In the lab, unstrained NaBr (NaCl structure, Fm-3m) shows a band gap of 7.5 eV (approximate value). According to DFT (PBEsol), rocksalt NaBr (+4.5% (001) biaxial strain, out-of-plane dimension fixed) has a calculated band gap of 3.8 eV.
At the DFT-LDA level, magnesium lead selenide (MgPbSe$_2$) in R3m, No. 160 shows an energy of formation of -0.7 eV/atom.
In experiments on unstrained TiS2 (P-3m1), the volume is 18.96 Å³/atom (diffraction). At the PBE+D3(BJ) level, titanium sulfide (TiS$_2$) in P$\bar{3}$m1, No. 164 (+2% (0001) biaxial strain) shows a volume of 19 Å³/atom.
In the lab, TaFeSb (F-43m) shows a = 5.938 Å (cubic half-Heusler, ceramic, powder XRD). According to DFT (PBE), half-Heusler TaFeSb has a density of 11.28 g/cm³, a mean distance to the nearest neighbour of 2.578 Å, a lattice constant a of 5.955 Å and a mean distance from the Ta site to its 4 nearest neighbours of 2.578 Å.
At the PET-OMat-S (machine-learned potential) level, Ca3Ag3P2Sb in P-6 shows a volume of 22 Å³/atom.
According to r2SCAN meta-GGA, lanthanum ruthenium phosphide (LaRu$_2$P$_2$) in I4/mmm, No. 139 (+2.4% (110) biaxial strain) has a volume of 18 Å³/atom.
According to DFT (PBEsol), ZrMoCS in P$\bar{6}$m2, No. 187 (+1% (0001) biaxial strain) has a lattice constant a of 3.381 Å, a lattice constant c of 22.71 Å, a density of 6.830 g/cm³, a mean distance to the nearest neighbour of 2.329 Å, a shortest distance from C to its first shell of neighbours of 2.150 Å and a longest distance from C to its first shell of neighbours of 2.313 Å.
As measured, unstrained Bi2Se3 (Pnma) has a volume of 28.11 Å³/atom (diffraction). According to CHGNet 0.3.0+D3(BJ) (machine-learned potential), Bi2Se3 in Pnma (-1% biaxial strain in the (100) plane) has a volume of 26 Å³/atom.
According to DFT (PBE), tantalum niobium nitride (Ta$_2$NbN$_3$) in Cm, No. 8 has a volume of 11 Å³/atom.
According to MACE-MPA-0 (machine-learned potential), CoPdCu intermetallic in P$\bar{3}$m1, No. 164 has an elastic constant C44 of 57.21 GPa, a Poisson's ratio (Hill average) of 0.321, a longitudinal speed of sound in a polycrystal of 5.119 km/s, a transverse speed of sound in a polycrystal of 2.627 km/s and an elastic Debye temperature of 371.7 K.
According to PET-OMat-S (machine-learned potential), LaTiO$_2$S in P4/mmm, No. 123 has a volume of 15 Å³/atom.
According to DFT-LDA, ordered Ga$_{0.5}$Al$_{0.5}$ in R$\bar{3}$m, No. 166 has a density of states within about 0.2 eV of the Fermi level of 0.383 states/eV per atom.
According to SevenNet-0 (machine-learned potential), RuCoAgAl in F-43m has a volume of 14 Å³/atom.
At the DFT (PBEsol) level, HfZrNb2O8 in Pmm2 shows a longest distance from Nb to its first shell of neighbours of 2.378 Å.
According to WC, Cs2AgPBr6 in P4/mmm (on the lattice of Cs2AuPBr6) has a density of states within about 0.2 eV of the Fermi level of 0.144 states/eV per atom.
According to DFT (PBEsol), Cu$_3$TaTe$_3$Se in R3m, No. 160 has a volume of 24 Å³/atom.
Experimentally, GaN (P63mc) has a band gap of 3.4 eV (wurtzite, at Γ). According to HSE06 hybrid DFT, wurtzite GaN has a calculated band gap of 2.9 eV.
At the DFT (PBE) level, barium manganese copper arsenide (BaMnCu$_9$As$_4$) in C2/m, No. 12 shows a volume of 16 Å³/atom.
At the DFT (PBEsol) level, WAs2 in C2/m shows a volume of 17 Å³/atom.
At the SevenNet-0 (machine-learned potential) level, baddeleyite (ZrO$_2$) ([001] axis strained uniaxially by +2%) shows an energy relative to the unstrained cell of 2.521 meV/atom and a uniaxial stress, positive in tension of 3.396 GPa.
At the CHGNet 0.3.0 (machine-learned potential) level, Ti$_5$CN$_4$ in I4/m, No. 87 (-0.8% (001) biaxial strain) shows a volume of 10 Å³/atom.
According to r2SCAN meta-GGA, AuAgHg$_6$ intermetallic in R$\bar{3}$m, No. 166 has a calculated band gap of 0.0 eV.
At the DFT (PBE) level, vanadium boride (V$_2$B$_3$) in Cmcm, No. 63 (shear strain of +4.5% between the [001] and [010] directions) shows a density of states within about 0.2 eV of the Fermi level of 0.405 states/eV per atom, an energy relative to the unstrained cell of 13.16 meV/atom and a shear stress of 11.22 GPa.
At the MACE-MPA-0 (machine-learned potential) level, GaAlAsBi in I2$_1$2$_1$2$_1$, No. 24 (+1% (001) biaxial strain) shows a volume of 28 Å³/atom.